Computed values

Ti2AlC MAX phase was studied in PBE+D3, where its cell length a equals 3.030 Å and its cell length c equals 13.564 Å. Experimentally, it has a = 3.04 Å (Cr2AlC type). Within RPBE, K2CuGa3Se6 (space group C2/c) is found to have a cell length a of 11.372 Å, a cell length b of 11.411 Å, a cell length c of 21.590 Å and a lattice angle β of 97.65 °. A15 V3Ge was studied in RPBE, where its V/N equals 13.8 Å^3/atom. In experiments on V3Ge (Pm-3n), the volume is 13.61 Å³/atom (diffraction). Within vdW-DF-cx, Tl3VS4 (space group I-43m) is found to have a V/N of 26.0 Å^3/atom. Experiment gives Tl3VS4 (I-43m) a volume of 26.41 Å³/atom (diffraction). honeycomb Li2IrO3 was studied in optB86b-vdW (remark: without LO-TO splitting), where its top zone-centre optical mode equals 596 cm⁻¹. As measured, it has a highest zone-centre phonon of 640 cm⁻¹ (powder, micro-Raman). LiH (space group Fm-3m) was studied in revPBE+D3, where its shear modulus of a randomly oriented polycrystal equals 58.3 GPa, its E_iso equals 120 GPa, its aggregate Poisson's ratio equals 0.0311, its elastic modulus C11 equals 124 GPa, its elastic modulus C12 equals 2.2 GPa and its elastic modulus C13 equals 2.2 GPa. When it is measured, the shear modulus is 36 GPa (isotropic average of measured elastic constants), the Young's modulus is 79.3 GPa (polycrystal, 298 K, 7Li isotope, Voigt average of single-crystal constants, ultrasound), the Poisson's ratio is 0.08 (polycrystal, 298 K, 7Li isotope, ultrasound), the C11 is 66.8 GPa (single crystal, 298 K, 7Li isotope, adiabatic) and the C12 is 14.93 GPa (single crystal, 298 K, 7Li isotope, adiabatic). Nb3Se5Cl7 (space group P2_1/m) was studied in BLYP (remark: it relaxed far from the starting structure), where its cell length a equals 13.891 Å, its cell length b equals 12.926 Å, its cell length c equals 12.566 Å and its lattice angle β equals 83.21 °. sillenite-type Bi12SiO20 (at the r2SCAN geometry) was studied in r2SCAN0, where its calculated bandgap equals 4.60 eV. As measured, it has a band gap of 3.25 eV (300 K, photocurrent excitation). Within r2SCAN, InBr (space group Cmcm) is found to have a low-frequency dielectric constant of 54.7. In the lab, it shows a static permittivity of 34.7. Within revTPSS, δ-TiH2 (space group Fm-3m) is found to have a V/N of 7.1 Å^3/atom. When it is measured, the volume is 7.25 Å³/atom (diffraction). Heusler Co2FeGe (space group Fm-3m) was studied in r2SCAN, where its atomization energy per atom equals 4.70 eV atom⁻¹. Within r2SCAN, Co2MnSn (space group Fm-3m) is found to have a V/N of 13.2 Å^3/atom. Experimentally, it has a volume of 13.57 Å³/atom (diffraction). α-Bi2O2(SeO3) (space group Aem2) was studied in PBE0, where its cell length a equals 11.652 Å, its cell length b equals 16.470 Å and its cell length c equals 5.498 Å. Experimentally, it has a = 11.425, b = 16.244, c = 5.487 Å (293 K, diffraction, on the paper's own axes). Within r2SCAN+D3, A15 Ti3Ir (space group Pm-3n) is found to have a formation energy per atom of -0.62 eV atom⁻¹. matlockite-type BaClF (space group P4/nmm) was studied in r2SCAN0, where its formation energy per atom equals -3.72 eV atom⁻¹. TlPbI3 (space group Cmcm) (at the r2SCAN+rVV10 geometry) was studied in B3LYP, where its calculated bandgap equals 3.18 eV. When it is measured, the band gap is 2.25 eV (single crystal). β-AgI (space group P63mc) was studied in PBEsol, where its V/N equals 33.7 Å^3/atom. In the lab, AgI (P63mc) shows a volume of 34.03 Å³/atom (diffraction). huebnerite MnWO4 was studied in revPBE, where its cell length a equals 4.850 Å, its cell length b equals 5.899 Å, its cell length c equals 5.039 Å and its lattice angle β equals 91.25 °. As measured, it has a = 4.823, b = 5.753, c = 4.992 Å (monoclinic wolframite, 1.5 K, diffraction, on the paper's own axes). Within revPBE, Pb3BiV3O12 (space group Cc) is found to have a cell length a of 11.192 Å, a cell length b of 15.854 Å, a cell length c of 9.658 Å and a lattice angle β of 125.38 °. Within revTPSS, B20 CoSi (space group P2_13) is found to have a spin moment at the Co site of 0.00 μ_B. zabuyelite (Li2CO3) (space group C2/c) was studied in RPBE, where its V/N equals 10.8 Å^3/atom. When it is measured, the volume is 9.74 Å³/atom (diffraction). Within optB88-vdW, CsErZnTe3 (space group Cmcm) is found to have a formation energy per atom of -1.14 eV atom⁻¹. Within RPA, CaI2 (space group P-3m1) (at the r2SCAN+rVV10 geometry) is found to have an atomization energy per atom of 3.17 eV atom⁻¹. Experiment gives it a cohesive energy of 3.18 eV per atom (heats of formation). Cr2(SO4)3 (space group R-3) was studied in PBE, where its formation energy per atom equals -1.48 eV atom⁻¹. Experiment gives it a formation enthalpy of -695.7 kcal/mol (298 K). Within r2SCANh, CsCl-type CsI (space group Pm-3m) (on the r2SCAN+rVV10 structure) is found to have a calculated smallest direct gap of 5.27 eV. In the lab, it shows a band gap of 6.2 eV. magnetite (Fe3O4) (space group Fd-3m) was studied in rVV10, where its compression modulus equals 170 GPa. As measured, it has a bulk modulus of 182 GPa. LaPt (space group Cmcm) was studied in BEEF-vdW, where its cell length a equals 4.003 Å, its cell length b equals 11.256 Å and its cell length c equals 4.641 Å. When it is measured, a = 3.974, b = 11.037, c = 4.558 Å (on the paper's own axes). Within B3LYP, alpha-NiS (space group P6_3/mmc) is found to have a compression modulus of 96 GPa. Experiment gives it a bulk modulus of 156 GPa (NiAs type, diamond-anvil powder XRD). FeV2O4 (space group Fd-3m) was studied in BEEF-vdW, where its shear modulus of a randomly oriented polycrystal equals 35.0 GPa, its E_iso equals 98.3 GPa, its aggregate Poisson's ratio equals 0.406, its elastic modulus C11 equals 204 GPa, its elastic modulus C12 equals 159 GPa and its elastic modulus C13 equals 159 GPa. Nb2SnC MAX phase (space group P63/mmc) was studied in r2SCAN, where its formation energy per atom equals -0.49 eV atom⁻¹. Within PET-OMATPES (a learned potential that was trained on r2SCAN), at its own relaxed structure and not DFT's, ZnCr2O4 (space group Fd-3m) is found to have a formation energy per atom of -2.31 eV atom⁻¹. When ZnCr2O4 (Fd-3m) is measured, the formation enthalpy is -1539 kJ/mol (third-law analysis of published high-temperature equilibria). Within HSE06+D3, sphalerite ZnTe is found to have an elastic modulus C33 of 75.3 GPa, an elastic modulus C44 of 34.1 GPa and an elastic modulus C66 of 34.1 GPa. Measurements on it find a C44 of 31.15 GPa (cubic, single crystal, 298 K).